First-principles data

In5NP2As2 (space group R3m), (0001) biaxial strain, ε = -2.4%
functional: vdW-DF3-opt1
minimum optical phonon frequency ω_min at the Γ point (imaginary modes negative): 28.87 cm^-1

HfNbRuZn (space group I4/mmm), shear strain of +2.25% between the [001] and [110] directions
functional: BEEF-vdW
average DOS within approximately ±0.2 eV of the Fermi level: 0.808 states/eV per atom
strain energy: 1.513 meV/atom
shear stress τ: 1.319 GPa

PtCoNi2Si2 (space group P4mm)
functional: GGA-PBEsol
formation energy: -0.58 eV atom⁻¹

EuSrSb2As2 (space group Pm)
functional: MACE-MPA-0 (machine-learned potential)
incompressibility: 35 GPa

Sc2ZnAl (space group P4/mmm), (110) biaxial strain, ε = +2%
functional: HSE06
average DOS within approximately ±0.2 eV of the Fermi level: 0.427 states/eV per atom
mean Fermi speed: 4.648 10⁵ m/s
strain energy: 8.711 meV/atom
half-trace of the in-plane stress tensor (compression negative): 3.494 GPa

Be2Cd3S3Se2 (space group R3m)
functional: r2SCAN+D4
remark: doubtful
orientationally averaged electronic relative permittivity ε_r,∞: 5.803
mean long-wavelength refractive index: 2.409

SrLaAg2As2 (space group P-3m1)
functional: vdW-DF3-opt2
volume per atom: 24.2 A^3/atom

Mg2NbO3 (space group C2/m), on the lattice of Mg2VO3
functional: HSE12
remark: doubtful: a missing or small moment may come from starting with too little spin, or none
calculated electronic band gap: 0.00 eV

ZnCN2 (space group R-3m)
functional: GGA-PBEsol
volume per atom: 10.5 A^3/atom
expt.: ZnCN2 (I-42d): volume 13.16 Å³/atom (293 K, diffraction)

Mo2BGe (space group P6_3/mmc)
functional: SG4
volume per atom: 13.3 A^3/atom

ordered Ga0.6Al0.4P0.2As0.8 (space group R3m), uniaxial [11-20] strain of -2.4%
functional: r²SCAN
strain energy: 5.247 meV/atom
σ (uniaxial, tension positive): -3.182 GPa

Sc2SnS (space group R-3m)
functional: r²SCAN
average DOS within approximately ±0.2 eV of the Fermi level: 0.645 states/eV per atom
mean Fermi speed: 3.707 10⁵ m/s